Calculated properties

crystal & symmetry & case & theory & remark & theoretical band gap [eV] & observed \\
\hline
PdNiSn$_4$ & P2$_1$/c, #14 & (0 1 0) surface, 7.0 Å slab & DFT-HSE06 & - & 0.00 & - \\
BaSbAsP & Cm, #8 & - & DFT-r2SCAN & - & 0.40 & - \\
Cd$_3$Hg$_2$S$_5$ & Imm2, #44 & - & HLE17 & - & 1.28 & - \\
HfFe$_4$Ge$_6$ & I$\bar{4}$2m, #121 & (1 0 0) surface, 9.1 Å slab & DFT (LDA) & - & 0.00 & - \\
Hf$_2$Co$_6$B & - & slab model of the (111) surface, slab thickness of about 9 Å, indexed in the ordered cell, Co atoms nearest the surface replaced with Ir & DFT-PBEsol & - & 0.00 & - \\
SrHN & Cmcm & (001) surface, 16.3 Å film & DFT-HSE06 & - & 2.18 & - \\
CrIr & P4/mmm, #123 & (1 1 0) surface, 13.1 Å slab & PBEsol+DMFT & - & 0.00 & - \\
MgZnSi$_2$O$_6$ & C2/c, #15 & (1 1 0) surface, 12.9 Å slab & DFT-PBEsol & - & 3.33 & - \\
ZrTiO$_4$ & P$\bar{4}$2$_1$m, #113 & (1 0 0) surface, 4.7 Å slab & DFT-HSE06 & - & 5.27 & bulk ZrTiO4 (alloy, Pbcn): band gap = 3.65 eV (diffuse reflectance at room temperature) \\
Cu$_8$Sn & I4/mmm, #139 & (1 0 0) surface, 7.8 Å slab & DFT-HSE06 & - & 0.00 & - \\
Mn$_2$NiO$_8$ & P$\bar{3}$, #147 & atomically thin sheet, 2-layer-thick film & r2SCAN+rVV10 & - & 1.02 & - \\
AlIn3Ge4O14 & R-3m & - & DFT-HSE06 & - & 3.36 & - \\
MgTa$_2$Se$_2$S$_2$ & Pnnm, #58 & - & DFT-HSE06 & - & 0.75 & - \\
LaLu$_3$Cr$_4$C$_2$Si$_4$ & Amm2, #38 & - & DFT-HSE06 & - & 0.00 & - \\
FrLuS$_2$ & R$\bar{3}$m, #166 & (11$\bar{2}$0) surface, 4.0 Å slab & sX-LDA & - & 3.19 & - \\
BaCaNi & P2$_1$/m, #11 & (0 1 0) surface, 6.2 Å slab & DFT-PBEsol & - & 0.00 & - \\
Rb$_2$TaF$_2$Br$_4$ & C2/m, #12 & (1 1 0) surface, 5.9 Å slab & DFT-HSE06 & - & 0.00 & - \\
Mn$_2$Ni$_4$Au$_2$N & I4/mmm, #139 & - & OFR2 & not the ground state & 0.00 & - \\
CrMo$_2$CN$_2$ & P$\bar{6}$m2, #187 & (11$\bar{2}$0) surface, 7.0 Å slab & DFT-PBEsol & - & 0.00 & - \\
NbRhAu & I4mm & (110) surface, 9.5 Å film & HISS & - & 0.00 & - \\
In5SnAs3Te & P1 & - & DFT-HSE06 & - & 0.23 & - \\
ZrVAg & P4/nmm, #129 & - & r2SCAN+SOC & - & 0.00 & - \\
MgAgCu$_2$ & I$\bar{4}$m2, #119 & (1 0 0) surface, 7.7 Å slab & MGGAC & - & 0.00 & - \\
W$_2$Si & Fddd, #70 & - & N12 & - & 0.00 & - \\
In$_3$Al$_2$PAs$_4$ & Imm2, #44 & (1 0 0) surface, 4.1 Å slab & r2SCAN+D3(BJ) & - & 1.93 & - \\
V$_5$Cr$_3$ & - & slab model of the (110) surface, with a thickness of about 8 Å & HLE17 & - & 0.00 & - \\
BaCaMg$_2$Bi$_4$ & Imma, #74 & - & DFT-PBEsol & - & 0.00 & - \\
AlAsO$_4$ & Cmmm, #65 & (1 0 0) surface, 6.0 Å slab & HSE12 & - & 1.24 & - \\
ScTa$_3$Nb$_5$ & Imm2, #44 & - & DFT (LDA) & - & 0.00 & - \\
KHBr2 & P63/mmc & (11-20) surface, 10.2 Å film & HSEsol & - & 5.59 & - \\
Ba2Pd6GaAl & R-3 & (11-20) surface, 13.3 Å film & DFT-HSE06 & - & 0.00 & - \\
SrZnOTe & P63mc & (11-20) surface, 8.3 Å film & DFT-HSE06 & - & 3.34 & - \\